Computed values

IrLi₃ (Fm3̄m)
functional: optB86b-vdW
net magnetic moment: 0.00 μB per atom

Mg₇Ge₂Bi₂ (R3̄m)
functional: DFT-r2SCAN
lattice thermal conductivity along a at 300 K by the Boltzmann equation in r2SCAN: 2.13 W/(m K)
lattice thermal conductivity along b at 300 K by the Boltzmann equation in r2SCAN: 2.13 W/(m K)
lattice thermal conductivity along c at 300 K by the Boltzmann equation in r2SCAN: 1.14 W/(m K)
free path beyond which half of the heat is carried at 300 K by the Boltzmann equation in r2SCAN: 12.3 nm
mean lattice thermal conductivity with one isotope of each element at 300 K by the Boltzmann equation in r2SCAN: 1.83 W/(m K)
share of the heat-carrying phonons' scattering that is by four-phonon collisions at 300 K by the Boltzmann equation in r2SCAN: 15.0 %

Ni₂LaSrO₆ (Fm3̄m), (110) surface plane
functional: DFT-r2SCAN
surface energy: 1.28 J/m²

Ni4Nb2O9 (Pbcn)
functional: r2SCAN+U
formation energy: -2.07 eV per atom

Sr7Bi2F10 (I4/mmm)
functional: r2SCAN, from the Fermi surface
mean plasma frequency: 3.42 eV

CaBi2Mg2Si3O12 (I41/acd)
functional: r2SCAN with the gap of HSE06, with independent particles
highest principal long-wave refractive index: 1.96
energy of the single oscillator that stands for its dispersion: 9.2 eV

MgCu2 (Fd-3m)
functional: r2SCAN, for the best-conducting or the mean polarisation
energy of the lowest plasmon for the best-conducting or the mean polarisation: 11.10 eV

LaSi₂ (P6/mmm)
functional: DFT-r2SCAN
density: 4.98 g/cm³
energy above competing phases: 33 meV/atom
cohesive energy: 5.09 eV/atom
states at Fermi level: 0.69 per eV per atom
experimental value: LaSi2 (tetragonal, ThSi2 type, I41/amd): density 5 g/cm³

NiFe₂NbTi₂As₃ (I4̄m2)
functional: r2SCAN with the gap of HSE06, with independent particles
film's extinction coefficient k at 365 nm: 3.04
film's refractive index n at 365 nm: 3.99

AuSiAs (R3m), temperature: 300
functional: Boltzmann equation in r2SCAN
mean lattice thermal conductivity at 300 K by the Boltzmann equation in r2SCAN: 13.41 W/(m K)
lattice thermal conductivity in r2SCAN at 300 K in the worst direction: 11.38 W/(m K)
ratio of the lattice thermal conductivity in r2SCAN at 300 K in the best direction to that in the worst: 1.5
mean width of the phonons, as a share of their frequency, in r2SCAN at 300 K: 1.4 %
share of the lattice thermal conductivity that is tunnelling between modes at 300 K by the Boltzmann equation in r2SCAN: 0.19 %

Sn₂Ge (P4₂/ncm), (102) surface plane
functional: DFT-r2SCAN
surface energy: 0.78 J/m²

GaBaN (P4/nmm)
functional: DFT-r2SCAN
density: 5.55 g/cm³
energy above competing phases: 98 meV/atom
cohesive energy: 3.81 eV/atom
states at Fermi level: 0.28 per eV per atom

ScAlTeO6 (P-31c)
functional: DFT-r2SCAN
bulk modulus: 182 GPa

Sn₁₉Zn₄Sr₃Ba (R3)
functional: r2SCAN+rVV10
shear modulus: 17 GPa
Young's modulus: 46 GPa

Sc27Os9C34 (Cm)
functional: r2SCAN+rVV10
highest plasma frequency: 3.29 eV
ratio of the highest to the middle plasma frequency: 3.1

V₂NbBi₂RbCs₂O₁₂ (C2/c)
functional: DFT-PBEsol
net magnetic moment: 0.00 μB per atom

HfCuTlTe₃ (Pnma)
functional: perturbation theory (r2SCAN)
electronic permittivity, as AMSET was given it: 14.9

AlBeCdCuTe₄ (I4̄)
functional: r2SCAN+rVV10
density: 5.48 g/cm³
energy above competing phases: 11 meV/atom
cohesive energy: 3.32 eV/atom

WAl₂SiON₄ (P3m1)
functional: r2SCAN+rVV10
lattice thermal conductivity in r2SCAN with dispersion forces at 300 K in the best direction: 72.0 W/(m K)

MoNb₃N₄ (P6̄m2)
functional: DFT-r2SCAN
bulk modulus: 342 GPa

V₂SnO₇ (Pa3̄)
functional: DFT-r2SCAN
formation energy: -2.30 eV per atom

orthorhombic ZnSiN₂ (Pna2₁), (210) surface plane
functional: DFT-r2SCAN
surface energy: 2.23 J/m²

Mo8O15N (P1)
functional: DFT-PBEsol
volume: 10.9 Å³ per atom

α-NaN₃
functional: DFT-r2SCAN
bulk modulus: 26 GPa
experimental value: bulk modulus 17.56 GPa (equation of state)